DFT results

TaO2 (P-3c1, #165), spin polarisation off | DFT (r2SCAN) | volume: 12.2 Å³/atom; vs expt.: TaO2 (I41/a): volume 11.31 Å³/atom (diffraction)
Sb2Si3S6 (P-1, #2) | DFT (r2SCAN) | net magnetic moment: 0.00 μB/atom
YCo4Si (Cmmm) | DFT (r2SCAN) | largest atomic moment: 1.85 μB | magnetisation: 0.00 T | size of the spin polarisation at Fermi level: 0.00 % | lead of parallel spins over the best other order: -6 meV per magnetic atom; vs expt.: YCo4Si (hexagonal CaCu5-type, P6/mmm): ordered moment 0.56 μB (for Co, 5 K, powder neutron diffraction), saturation moment per atom 0.4483 μB (powder, 5 K, SQUID magnetisation)
NiIr (P4/mmm, #123) | DFT (r2SCAN) | net magnetic moment: 0.00 μB/atom